{"formula": "Ba6BiAl(BO3)6", "sg": "R-3", "xc": "HSE06", "theoretical minimum vertical gap between the valence and conduction bands [eV]": 5.45}
{"formula": "chalcopyrite lithium indium sulfide", "sg": "I-42d, no. 122", "xc": "r2SCAN+rVV10", "theoretical minimum vertical gap between the valence and conduction bands [eV]": 2.69, "measured": "LiInS2 (Pna21): band gap 3.57 eV (298 K)"}
{"formula": "orthorhombic Ba2Sc2O5", "sg": "Cmmm, no. 65", "xc": "r2SCAN", "theoretical minimum vertical gap between the valence and conduction bands [eV]": 2.61}
{"formula": "orthorhombic SrCu2GeSe4", "sg": "I222, no. 23", "xc": "HSE06", "theoretical minimum vertical gap between the valence and conduction bands [eV]": 0.60}
{"formula": "orthorhombic Ba2(AsO4)Cl", "sg": "Pbcm, no. 57", "xc": "HSE06", "theoretical minimum vertical gap between the valence and conduction bands [eV]": 6.15}
{"formula": "BaBi6O4(PO4)4", "sg": "P-1", "xc": "HSE06", "theoretical minimum vertical gap between the valence and conduction bands [eV]": 4.88, "ρ [g/cc]": 6.88, "E_hull (compound itself excluded from the hull) [meV/atom]": -16}
{"formula": "Lu5Bi3S12", "sg": "C2", "xc": "HSE06", "theoretical minimum vertical gap between the valence and conduction bands [eV]": 3.06}
{"formula": "tetragonal TlHgInTe4", "sg": "I-4, no. 82", "xc": "HSE06", "theoretical minimum vertical gap between the valence and conduction bands [eV]": 0.73}
{"formula": "rhombohedral CsK2Cu3P2", "sg": "R-3m, no. 166", "xc": "HSE06", "theoretical minimum vertical gap between the valence and conduction bands [eV]": 1.99, "bandgap calculated with spin–orbit coupling (SOC) [eV]": 1.99}
{"formula": "hexagonal CaHfN2", "sg": "P6_3/mmc, no. 194", "xc": "HSE06", "theoretical minimum vertical gap between the valence and conduction bands [eV]": 2.25, "bandgap calculated with spin–orbit coupling (SOC) [eV]": 1.65}
{"formula": "tetragonal BiMgSbO6", "sg": "P4_2nm, no. 102", "xc": "HSE06", "theoretical minimum vertical gap between the valence and conduction bands [eV]": 1.86}
{"formula": "MgZn2F6", "sg": "P42/mnm", "xc": "PBEsol", "theoretical minimum vertical gap between the valence and conduction bands [eV]": 4.61}
{"formula": "tetragonal Li2HgZn2SnS6", "sg": "P-4, no. 81", "xc": "r2SCAN", "theoretical minimum vertical gap between the valence and conduction bands [eV]": 2.00}
{"formula": "tetragonal BaHfN2", "sg": "P4/nmm, no. 129", "xc": "r2SCAN", "theoretical minimum vertical gap between the valence and conduction bands [eV]": 1.69, "measured": "smallest direct gap 2.18 eV (298 K, diffuse reflectance)"}
{"formula": "elpasolite Cs2NaLaF6", "sg": "Fm-3m", "xc": "HSE06", "theoretical minimum vertical gap between the valence and conduction bands [eV]": 8.97, "bandgap calculated with spin–orbit coupling (SOC) [eV]": 8.71}
{"formula": "tetragonal aluminum arsenide", "sg": "P4_2/mnm, no. 136", "xc": "HSE06", "theoretical minimum vertical gap between the valence and conduction bands [eV]": 2.27, "measured": "AlAs (phase not stated): smallest direct gap 3.13 eV (4 K)"}